DFT results

With PET-OMat-S (machine-learned potential), we obtain for MgIn2Se4 in Fd-3m a κl,avg (300 K) of 2.358 W/(m K) and an average κL at 300 K (isotopically pure) of 2.368 W/(m K).

Calculations on wurtzite MnTe in P6₃mc with PET-OMat-S (machine-learned potential) (remark: not the ground state) yield a mean atomic volume of 32.3 A^3/atom. In the lab, MnTe (P63/mmc) shows a volume of 26.62 Å³/atom (diffraction).

With rVV10, we obtain for Hf₃TiSe₅Te₃ in P3m1 (at 8 GPa) (remark: without LO-TO splitting) a highest optical phonon frequency at Γ of 295 cm^-1.

With r²SCAN, we obtain for MgPt₂In in Cmcm a cell length a of 5.869 Å, a b of 9.622 Å, a unit cell dimension c of 4.708 Å, a volumetric mass density of 13.22 g/cm^3 and a nearest-neighbor distance averaged over all atoms of 2.760 Å.

With r²SCAN, we obtain for TiPtNi2 in P4/mmm an E_f of -0.67 eV per atom.

With HSE06, we obtain for Ba₂SiTe₄ in P2₁/m an average nearest-neighbor distance around Si (CN = 4) of 2.500 Å.

With WC, we obtain for MgAl₂Si₂ in P-3m1 a density of states N(E) averaged over approximately EF ± 0.2 eV of 0.186 states/eV per atom.

Calculations on Al₄P₃Bi in R3m with HSE06 yield a density of states N(E) averaged over approximately EF ± 0.2 eV of 0.052 states/eV per atom.